Simulation summary

With r2SCAN+U+rVV10, we obtain for monoclinic CoP2I6 in No. 15 a mean atomic volume of 38.5 A^3/atom. As measured, BaLaCuTe3 (Pnma) has a volume of 32.60 Å³/atom (diffraction). Calculations on BaLaCuTe3 in Cmcm with r2SCAN+rVV10 yield a mean atomic volume of 33.1 A^3/atom. With r2SCAN+U, we obtain for tetragonal CsCoO2 (cesium cobalt oxide) in No. 141 a mean atomic volume of 18.7 A^3/atom. With r2SCAN meta-GGA, we obtain for cubic ordered LiMg0.75Cd0.25As in No. 215 a mean atomic volume of 19.8 A^3/atom. With HSE06 hybrid DFT, we obtain for trigonal SrBe4CdAs4 (strontium beryllium cadmium arsenide) in No. 164 a mean atomic volume of 17.9 A^3/atom. In the lab, SnNb2O6 (C2/c) shows a volume of 12.87 Å³/atom (diffraction). With r2SCAN+rVV10, we obtain for SnNb2O6 in C2/c a mean atomic volume of 12.8 A^3/atom. With r2SCAN+U, we obtain for tetragonal Fe(SO4)F2 in No. 85 a mean atomic volume of 15.0 A^3/atom. Calculations on cubic NaRe2O6 (sodium rhenium oxide) in No. 225 with r2SCAN meta-GGA yield a mean atomic volume of 12.1 A^3/atom. With r2SCAN meta-GGA, we obtain for hexagonal Rh3B2 (rhodium boride) in No. 194 a mean atomic volume of 11.2 A^3/atom. Calculations on orthorhombic NaMnFeF8 (sodium manganese iron fluoride) in No. 44 with DFT (PBE) yield a mean atomic volume of 13.3 A^3/atom. Calculations on trigonal La3PI2 in No. 156 with r2SCAN+rVV10 yield a mean atomic volume of 36.5 A^3/atom. With r2SCAN meta-GGA, we obtain for tetragonal intermetallic MnFeIr4 in No. 99 a mean atomic volume of 13.7 A^3/atom. With r2SCAN meta-GGA, we obtain for tetragonal Re2MnB2 (rhenium manganese boride) in No. 127 (no spin) a mean atomic volume of 10.0 A^3/atom. Calculations on trigonal AlGeSbO6 in No. 149 with r2SCAN meta-GGA yield a mean atomic volume of 9.8 A^3/atom. With r2SCAN+U, we obtain for cubic Li4Ge3O8 in No. 213 (no spin) a mean atomic volume of 9.1 A^3/atom. With r2SCAN+rVV10, we obtain for hexagonal Cs2SrScBr6 (cesium strontium scandium bromide) in No. 187 a mean atomic volume of 36.2 A^3/atom. Calculations on rhombohedral BiAu3Br6 (bismuth gold bromide) in No. 148 with r2SCAN+D4 yield a mean atomic volume of 30.3 A^3/atom. With r2SCAN meta-GGA, we obtain for tetragonal intermetallic Pd2AgCd3 in No. 123 a mean atomic volume of 17.6 A^3/atom. Calculations on monoclinic Sr3Co2O6 (strontium cobalt oxide) in No. 12 with r2SCAN+U yield a mean atomic volume of 13.6 A^3/atom. Calculations on tetragonal ordered Mg0.5Zn0.5GeP2 in No. 82 with HSEsol yield a mean atomic volume of 20.6 A^3/atom. With HSE06 hybrid DFT, we obtain for triclinic LiBe(SO4)F in No. 2 a mean atomic volume of 12.0 A^3/atom. Calculations on Na(HF)2F·H2O in C2221 with r2SCAN+rVV10 yield a mean atomic volume of 9.8 A^3/atom. Calculations on rhombohedral AlTiO3 (aluminum titanium oxide) in No. 155 with DFT (PBE) yield a mean atomic volume of 9.7 A^3/atom. With r2SCAN+rVV10, we obtain for tetragonal Cs3Rb2Ca2Cl9 (cesium rubidium calcium chloride) in No. 139 a mean atomic volume of 35.2 A^3/atom. With r2SCAN meta-GGA, we obtain for YSn in Pnma a mean atomic volume of 27.5 A^3/atom. With r2SCAN meta-GGA, we obtain for cubic intermetallic PdCd4 in No. 229 a mean atomic volume of 24.0 A^3/atom. With r2SCAN+U, we obtain for rhombohedral Co3MnO6 (cobalt manganese oxide) in No. 146 a mean atomic volume of 9.4 A^3/atom. Calculations on Mn2FeBe3 in R-3m with DFT (PBE) yield a mean atomic volume of 9.5 A^3/atom. With r2SCAN+rVV10, we obtain for rhombohedral magnesium hexafluorogermanate in No. 148 a mean atomic volume of 11.4 A^3/atom. In the lab, VTeO4 (P21/c) shows a volume of 13.41 Å³/atom (diffraction). With r2SCANh, we obtain for β-VTeO4 in P21/c a mean atomic volume of 13.5 A^3/atom. With r2SCAN meta-GGA, we obtain for orthorhombic KNaPbBr4 (potassium sodium lead bromide) in No. 74 a mean atomic volume of 38.3 A^3/atom. With r2SCAN meta-GGA, we obtain for cubic intermetallic LaSn in No. 221 (no spin) a mean atomic volume of 31.3 A^3/atom.